Crystal & Space group & Case & Theory & Remark & Result & measured \\
\hline
Mg$_3$TiRh$_4$ & P4/mmm & Au$_{\mathrm{Rh}}$ defect, 1 in 16 & DFT-HSE06 & - & density of states N(E) averaged over approximately E$_F$ ± 0.4 eV 0.260 states/eV per atom & - \\
Pt$_{12}$InSn$_3$ & P4/mmm & Al$_{\mathrm{Pt}}$ defect (site 1 of 5), 1 in 24 & DFT-r2SCAN & - & lattice parameter a 4.043 Å; unit-cell edge length c 15.92 Å; average of the 12 shortest interatomic distances from the doping site 2.797 Å; volume change per atom -0.011 % & - \\
MgZn$_3$S$_2$Te$_2$ & Pm & P$_{\mathrm{S}}$ defect (next to 1 Mg and 3 Zn), 1 in 8 & DFT-HSE06 & - & theoretical energy gap between occupied and unoccupied states 0.000 eV & - \\
Mg$_2$SnGe$_2$O$_8$ & C2/m & - & MS2 & - & conduction-band effective mass 0.31 m_0 & - \\
Ti$_5$Rh$_4$Pt (101) & P4/mmm & 11.4 Å film & DFT-r2SCAN & - & surface energy per unit area 2.2 J/m² & - \\
Ta$_2$Pt$_3$S$_2$Se$_8$ & C2/m & 2D sheet, 2 layers & rVV10 & - & density of states N(E) averaged over approximately E$_F$ ± 0.2 eV 0.291 states/eV per atom & - \\
CaZnSn & F$\bar{4}$3m & neutral V$_{\mathrm{Sn}}$ defect, 24-atom cell & DFT-r2SCAN & - & density of states N(E) averaged over approximately E$_F$ ± 0.4 eV 0.195 states/eV per atom & - \\
Co$_2$Ga$_2$Ge (10$\bar{1}$0) & P$\bar{3}$m1 & 6.8 Å film & MACE-MPA-0 (machine-learned potential) & - & surface energy per unit area 1.7 J/m² & - \\
BeCdSSe (11$\bar{2}$0) & P3m1 & 17.1 Å film & r²SCAN+rVV10 & - & theoretical minimum direct band gap 1.816 eV & - \\
IrO2 & Pa-3 & Pd substituting for Ir, 1 in 16 & PET-OMat-S (machine-learned potential) & - & substitution energy E$_{sub}$ 0.9 eV & - \\
TiSn$_4$S$_5$Se$_5$ & Cm & - & HSE03 & - & theoretical minimum direct band gap 1.079 eV; reciprocal of the direction-averaged inverse hole effective mass 0.470 m_0 & - \\
FeGe$_2$ & I4/mcm & - & OFR2 & - & density of states N(E) averaged over approximately E$_F$ ± 0.4 eV 0.454 states/eV per atom; spin polarization around the Fermi energy -7.74 %; maximum site-projected spin moment 1.523 μB & ordered moment 1.2 μB (for Fe) \\
ordered Zr$_{0.5}$Ti$_{0.5}$Te$_2$ & P2/m & neutral Zr$_{\mathrm{Ti}}$ defect, 24-atom cell, from the pure elements & optB88-vdW & doubtful: it includes the strain energy of another functional's geometry & ΔE$_f$ -0.6 eV & - \\
Fe$_4$Pt$_3$Pd$_2$ (001) & C2/m & 7.7 Å film & DFT-r2SCAN & - & density of states N(E) averaged over approximately E$_F$ ± 0.2 eV 0.596 states/eV per atom; spin polarization around the Fermi energy -60.10 %; maximum site-projected spin moment 3.479 μB & - \\
MnFe11Ir4 & Pm-3m & - & OFR2 & doubtful: it includes the strain energy of another functional's geometry & formation energy 0.0 eV atom⁻¹ & - \\
Ca$_3$RhIn$_3$Ge$_2$ & - & film, in (10$\bar{1}$0) orientation,, about 13 Å thick (on the ordered crystal's own axes), with Y for the outermost Ca & DFT-PBEsol & - & average nearest-neighbor distance 2.835 Å; vertical distance between the top and bottom atoms 11.01 Å; distance from a substituted site to the nearest host atom in the film 2.735 Å & - \\
Sc$_3$IrRh$_2$Sn$_3$ & P$\bar{6}$2m & - & DFT-r2SCAN & - & formation energy -0.9 eV atom⁻¹ & - \\
Sc$_4$Rh$_2$PdZn & R$\bar{3}$m & neutral V$_{\mathrm{Zn}}$ defect, 32-atom cell & DFT-r2SCAN & - & density of states N(E) averaged over approximately E$_F$ ± 0.4 eV 0.559 states/eV per atom & - \\
Au4Ga3Sn3 & P3m1 & - & DFT-HSE06 & - & density of states N(E) averaged over approximately E$_F$ ± 0.4 eV 0.298 states/eV per atom & - \\
CaCuIn$_2$ & Cmcm & - & vdW-DF2 & - & density of states N(E) averaged over approximately E$_F$ ± 0.4 eV 0.369 states/eV per atom & - \\
FeIr$_4$Al$_3$ & P4/mmm & - & r²SCAN+rVV10 & - & density of states N(E) averaged over approximately E$_F$ ± 0.4 eV 0.472 states/eV per atom; spin polarization around the Fermi energy -42.86 %; maximum site-projected spin moment 3.440 μB & - \\
CuIn$_3$ (010) & P2$_1$/m & 7.9 Å film & DFT-PBEsol & - & work function φ 3.9 eV & - \\
Al$_3$Ga$_5$P$_4$As$_4$ & P$\bar{1}$ & - & DFT-r2SCAN & - & formation energy -0.1 eV atom⁻¹ & - \\
Nb$_2$MoCu & P4/mmm & W$_{\mathrm{Mo}}$ defect, 1 in 8 & DFT-r2SCAN & - & lattice parameter a 3.260 Å; unit-cell edge length c 5.981 Å; average of the 14 shortest interatomic distances from the doping site 2.934 Å; volume change per atom 0.090 % & - \\